Simulation summary

With HSE06, we obtain for a vacancy on the Ge sublattice next to interstitial H in zinc-blende Si0.5Ge0.5 [F-43m] (long-range-ordered alloy) (remark: v_Ge–H_i(-1) can rearrange into a lower defect; v_Ge(0) can rearrange into a lower defect) a binding energy (positive if they attract) (v_Ge(0) + H_i(-1) → v_Ge–H_i(-1)) of 2.31 eV. With r2SCAN, we obtain for a dilute Ir impurity in La1 Ni1 Sn1 [Pnma] (remark: it replaces Ni; with a chemical potential of -0.09 eV for the replaced atom) a heat of solution from its element of -0.57 eV. With r²SCAN with HSE06 band edges, we obtain for a vacancy on the O sublattice in Co1 La3 O6 S3 W1 [P6_3/m] (remark: further charges may be stable) a unpaired electrons (charge +2) of 0.00 and a unpaired electrons (charge +1) of 1. With r2SCAN, we obtain for the F2 K1 N1 O1(100) surface [Pnma] (terminated by N over O) a surface energy of 0.2 J/m2. Calculations on a neutral vacancy on the Cd sublattice in D019 Mg0.25Cd0.75 (under cadmium-rich conditions) with r2SCAN yield a defect formation energy of 0.3 eV. With r²SCAN with HSE06 band edges, we obtain for an As-for-Ge substitution in Ge1 O5 Sr3 [P4/ncc] an emission width at 300 K (hole capture at charge -1) of 0.69 eV. Calculations on the hexagonal elpasolite Cs2NaCrF6(01-12) surface (terminated by Cs over F, from the bulk band edges) with HSE06 yield an electron affinity of 0.2 eV. With r²SCAN+rVV10 with HSE06 band edges, we obtain for a vacancy on the Zn sublattice in As2 K4 Zn1 [R-3m] a zero phonon line (hole capture at charge 0) of 0.79 eV, a relaxation energy (hole capture at charge 0) of 0.51 eV, a mean phonon energy (hole capture at charge 0) of 16 meV, a lower bound on the Huang Rhys factor (hole capture at charge 0) of 31.9 and a classical barrier to nonradiative capture (hole capture at charge 0) of 0.04 eV. Calculations on beta-HgS [F-43m] with r²SCAN+rVV10 yield a volume of 26 Å³/atom. Measurements on it find a volume of 25.05 Å³/atom (diffraction). With DD-RSH-CAM, we obtain for Se vacancy in Ag2Al2Se3S [C2] (site 2a at 0 0.71 0) a transition level above valence band (+2/0) of 1.41 eV, a transition level below conduction band (+2/0) of 1.71 eV, a transition level above valence band (0/-1) of 2.48 eV and a transition level below conduction band (0/-1) of 0.64 eV. With r2SCAN, we obtain for the Ca1 Mg2 N2(10-12) surface [P-3m1] (terminated by half a layer of Ca over Mg) an outer atoms move out from slab middle (Ca) of -0.06 Å. Calculations on the C1 N1 Sc4(101) surface [P2/m] (terminated by Sc over N) with r2SCAN yield a work function of 2.9 eV. With r2SCAN, we obtain for the high-temperature BaGeO3(100) surface (terminated by Ge over Ba2O6) an outer atoms move out from slab middle (Ge) of -0.87 Å. With r²SCAN+rVV10, we obtain for the ordered CdSnSb1.5P0.5(100) surface [C2] (terminated by half a layer of Sb over Sn) a tensile surface stress averaged over directions of 1.0 N/m. Calculations on Te on the Se site in ordered ZnTe0.25Se0.75 [R3m] (3a site, fractional coordinates 0, 0, 0.06, growth limit where the defect forms most readily) with r²SCAN+rVV10 with HSE06 band edges yield a formation energy with Fermi level at valence band top (charge 0) of 0.03 eV. With r2SCAN, we obtain for the Ge5 Ir4(104) surface [P-4c2] (terminated by Ge over 2 Ge, from the bulk band edges) an electron affinity of 4.4 eV.